First-principles data

compound	symmetry	case	functional	remark	result	expt.
Zn$_{2}$WGeO$_{6}$	R3	-	PET-OMAD-S (machine-learned potential)	-	Voigt–Reuss–Hill shear modulus 42.87 GPa; Hill-averaged Young's modulus 113.3 GPa; single-crystal elastic constant C11 184.0 GPa; single-crystal elastic constant C12 88.33 GPa; single-crystal elastic constant C13 73.31 GPa; single-crystal elastic constant C33 133.5 GPa	-
ordered Cd$_{0.5}$Hg$_{0.5}$S	P3m1	in the unit cell of CdHgSe$_{2}$	Stillinger-Weber (force field)	-	Voigt–Reuss–Hill shear modulus 29.19 GPa; Hill-averaged Young's modulus 72.18 GPa; single-crystal elastic constant C11 86.67 GPa; single-crystal elastic constant C12 26.93 GPa; single-crystal elastic constant C13 23.05 GPa; single-crystal elastic constant C33 91.08 GPa	-
tetragonal perovskite PbTiO$_{3}$	-	-	MACE-MPA-0 (machine-learned potential)	-	Voigt–Reuss–Hill shear modulus 41.49 GPa; Hill-averaged Young's modulus 104.8 GPa; single-crystal elastic constant C11 164.3 GPa; single-crystal elastic constant C12 81.11 GPa; single-crystal elastic constant C13 44.08 GPa; single-crystal elastic constant C33 73.02 GPa	Young's modulus 81 GPa (298 K), C11 235 GPa (single crystal, Brillouin scattering), C12 101 GPa (single crystal, Brillouin scattering), C13 99 GPa (single crystal, Brillouin scattering), C33 60 GPa (single crystal, Brillouin scattering)
B2 TiNi	-	-	MACE-MPA-0 (machine-learned potential)	-	Voigt–Reuss–Hill shear modulus 21.32 GPa; Hill-averaged Young's modulus 60.85 GPa; single-crystal elastic constant C11 146.6 GPa; single-crystal elastic constant C12 134.7 GPa; single-crystal elastic constant C44 46.24 GPa; Poisson's ratio ν$_{H}$ in the Hill approximation 0.427	Young's modulus 83 GPa (austenite, approximate), C11 180 GPa (B2), C12 150 GPa (B2), C44 40 GPa (B2), Poisson's ratio 0.33 (austenite); TiNi (phase not stated): shear modulus 27 GPa (parent (austenite) phase)
PdFe	P4/mmm	on the lattice of NiFe	CHGNet 0.3.0 (machine-learned potential)	-	Voigt–Reuss–Hill shear modulus 83.54 GPa; Hill-averaged Young's modulus 237.0 GPa; single-crystal elastic constant C11 795.2 GPa; single-crystal elastic constant C12 292.1 GPa; single-crystal elastic constant C13 423.8 GPa; single-crystal elastic constant C33 533.5 GPa	-
MnCoPtNi	Pmmm	-	PET-OMat-S (machine-learned potential)	-	Voigt–Reuss–Hill shear modulus 97.18 GPa; Hill-averaged Young's modulus 229.0 GPa; Poisson's ratio ν$_{H}$ in the Hill approximation 0.178; v$_{L}$ (polycrystal) 4.511 km/s; polycrystalline transverse sound velocity 2.823 km/s; Debye temperature from elastic constants 398.7 K	-
beta-Li$_{3}$Sb	-	in the unit cell of Li$_{3}$Bi	DFT (PBEsol)	-	Voigt–Reuss–Hill shear modulus 22.68 GPa; Hill-averaged Young's modulus 52.61 GPa; single-crystal elastic constant C11 37.43 GPa; single-crystal elastic constant C12 19.95 GPa; single-crystal elastic constant C44 42.01 GPa	-
YScAl$_{2}$O$_{6}$	P2$_{1}$/c	-	SevenNet-l3i5 (machine-learned potential)	-	Voigt–Reuss–Hill shear modulus 62.20 GPa; Hill-averaged Young's modulus 161.6 GPa; Poisson's ratio ν$_{H}$ in the Hill approximation 0.299; v$_{L}$ (polycrystal) 7.356 km/s; polycrystalline transverse sound velocity 3.938 km/s; Debye temperature from elastic constants 576.0 K	-
YSi2	P6/mmm	-	PET-OMAD-S (machine-learned potential)	-	Voigt–Reuss–Hill shear modulus 19.94 GPa; Hill-averaged Young's modulus 55.53 GPa; single-crystal elastic constant C11 120.8 GPa; single-crystal elastic constant C12 113.0 GPa; single-crystal elastic constant C13 44.59 GPa; single-crystal elastic constant C33 135.7 GPa	-
CaLa2TiO6	P21/c	-	MACE-MPA-0 (machine-learned potential)	-	Voigt–Reuss–Hill shear modulus 62.83 GPa; Hill-averaged Young's modulus 163.8 GPa; Poisson's ratio ν$_{H}$ in the Hill approximation 0.304; v$_{L}$ (polycrystal) 6.335 km/s; polycrystalline transverse sound velocity 3.364 km/s; Debye temperature from elastic constants 466.5 K	-
InTe	C2/m	-	DFT (LDA)	doubtful	Voigt–Reuss–Hill shear modulus 16.84 GPa; Hill-averaged Young's modulus 42.50 GPa; Poisson's ratio ν$_{H}$ in the Hill approximation 0.262	-
L12 Ni$_{3}$Fe	-	-	CHGNet 0.3.0 (machine-learned potential)	-	Voigt–Reuss–Hill shear modulus 39.93 GPa; Hill-averaged Young's modulus 107.7 GPa; single-crystal elastic constant C11 147.7 GPa; single-crystal elastic constant C12 104.1 GPa; single-crystal elastic constant C44 59.76 GPa; Poisson's ratio ν$_{H}$ in the Hill approximation 0.349	C11 246 GPa (298 K), C12 148 GPa (298 K), C44 124 GPa (298 K)
AgCd	P-6m2	-	CHGNet 0.3.0 (machine-learned potential)	-	Voigt–Reuss–Hill shear modulus 7.07 GPa; Hill-averaged Young's modulus 20.36 GPa; single-crystal elastic constant C11 61.64 GPa; single-crystal elastic constant C12 51.43 GPa; single-crystal elastic constant C13 53.57 GPa; single-crystal elastic constant C33 82.66 GPa	-
Ca$_{3}$NSb	Pm-3m	-	DFT (LDA)	-	Voigt–Reuss–Hill shear modulus 56.82 GPa; Hill-averaged Young's modulus 133.6 GPa; single-crystal elastic constant C11 149.1 GPa; single-crystal elastic constant C12 28.31 GPa; single-crystal elastic constant C44 54.57 GPa	-
ordered In$_{0.5}$Ga$_{0.5}$Se$_{0.75}$Te$_{0.25}$	P3m1	-	PET-OMAD-S+D3(BJ) (machine-learned potential)	-	Voigt–Reuss–Hill shear modulus 18.27 GPa; Hill-averaged Young's modulus 46.79 GPa; single-crystal elastic constant C11 73.95 GPa; single-crystal elastic constant C12 26.40 GPa; single-crystal elastic constant C13 17.14 GPa; single-crystal elastic constant C33 55.89 GPa	-
ordered Sn$_{0.25}$Si$_{0.75}$	P-4m2	-	LAK	-	Voigt–Reuss–Hill shear modulus 56.39 GPa; Hill-averaged Young's modulus 136.0 GPa; single-crystal elastic constant C11 159.8 GPa; single-crystal elastic constant C12 21.99 GPa; single-crystal elastic constant C13 48.12 GPa	-
TiIr$_{2}$Al	P4/mmm	in the unit cell of TiCo$_{2}$Al	MACE-MPA-0 (machine-learned potential)	-	Voigt–Reuss–Hill shear modulus 151.8 GPa; Hill-averaged Young's modulus 406.3 GPa; single-crystal elastic constant C11 674.7 GPa; single-crystal elastic constant C12 299.4 GPa; single-crystal elastic constant C13 356.4 GPa; single-crystal elastic constant C33 452.7 GPa	-
ordered Mg$_{0.25}$Cd$_{0.25}$Zn$_{0.5}$O	P3m1	-	MACE-MPA-0 (machine-learned potential)	-	Voigt–Reuss–Hill shear modulus 30.65 GPa; Hill-averaged Young's modulus 84.05 GPa; single-crystal elastic constant C11 150.0 GPa; single-crystal elastic constant C12 85.45 GPa; single-crystal elastic constant C13 83.60 GPa; single-crystal elastic constant C33 172.8 GPa	-
HfSnS$_{4}$	P-3m1	-	rev-vdW-DF2	-	Voigt–Reuss–Hill shear modulus 25.56 GPa; Hill-averaged Young's modulus 63.24 GPa; single-crystal elastic constant C11 136.0 GPa; single-crystal elastic constant C12 30.45 GPa; single-crystal elastic constant C13 13.45 GPa	-
K$_{2}$TiWO$_{6}$	P4/mmm	-	PET-OMat-S (machine-learned potential)	-	Voigt–Reuss–Hill shear modulus 107.0 GPa; Hill-averaged Young's modulus 260.7 GPa; single-crystal elastic constant C11 370.9 GPa; single-crystal elastic constant C12 76.47 GPa; single-crystal elastic constant C13 70.59 GPa; single-crystal elastic constant C33 239.4 GPa	-
PbCd$_{2}$S$_{3}$	Cc	Cc configuration	MACE-MPA-0 (machine-learned potential)	-	Voigt–Reuss–Hill shear modulus 5.55 GPa; Hill-averaged Young's modulus 15.78 GPa; highest phonon frequency at q = 0 for the cell used in the calculation 251.2 cm^-1; ΔE relative to the Imm2 configuration -1.223 meV atom⁻¹; Poisson's ratio ν$_{H}$ in the Hill approximation 0.422; v$_{L}$ (polycrystal) 2.849 km/s	-
layered hexagonal ScN	-	-	DFT (PBE)	-	Voigt–Reuss–Hill shear modulus 69.78 GPa; Hill-averaged Young's modulus 182.9 GPa; Poisson's ratio ν$_{H}$ in the Hill approximation 0.310; v$_{L}$ (polycrystal) 8.394 km/s; polycrystalline transverse sound velocity 4.400 km/s	-
Ag	-	-	PET-OMat-S (machine-learned potential)	-	Voigt–Reuss–Hill shear modulus 21.85 GPa; Hill-averaged Young's modulus 60.51 GPa; single-crystal elastic constant C11 102.4 GPa; single-crystal elastic constant C12 79.87 GPa; single-crystal elastic constant C44 33.95 GPa	shear modulus 28.6 GPa, Young's modulus 81 GPa (fcc, 293 K), C11 124 GPa (single crystal, 300 K), C12 89.4 GPa (single crystal), C44 45.5 GPa (single crystal, 298 K)
V$_{2}$Si$_{3}$C$_{5}$	P3m1	-	MACE-MPA-0 (machine-learned potential)	-	Voigt–Reuss–Hill shear modulus 81.73 GPa; Hill-averaged Young's modulus 212.4 GPa; single-crystal elastic constant C11 335.3 GPa; single-crystal elastic constant C12 128.4 GPa; single-crystal elastic constant C13 109.9 GPa; single-crystal elastic constant C33 246.0 GPa	-